[r²SCAN+rVV10] BaSnS2 (Pm): mean Ba on-site force constant = 80 N/m, mean Sn on-site force constant = 108 N/m, mean S on-site force constant = 81 N/m
[HSE06 + spin-orbit coupling] Sr2Ca2P2O (I4/mmm), electrons: thermopower at 900 K for a doping level of 1e+18 cm⁻³ = -508 μV K⁻¹, thermopower at 900 K for a doping level of 1e+19 cm⁻³ = -312 μV K⁻¹, thermopower at 900 K for a doping level of 1e+20 cm⁻³ = -138 μV K⁻¹
[r²SCAN+rVV10] CaS6Sr5 (C2/m), 600 K: ω at 50% κph accumulation (100 nm grains) = 70 1/cm, ω at 90% κph accumulation (100 nm grains) = 141 1/cm
[r²SCAN] α-AlLiO4Si (R3): high-frequency relative permittivity = 2.48, phonon contribution to the static permittivity = 2.71, refractive index = 1.58, double refraction = 0.013, sub-bandgap reflectance = 0.050, optical polarizability = 6.20 Å³ per formula unit; vs measured: refractive index = 1.572 (for visible light polarised in the basal plane); AlLiO4Si (eucryptite): size of the birefringence = 0.014 (at 589 nm)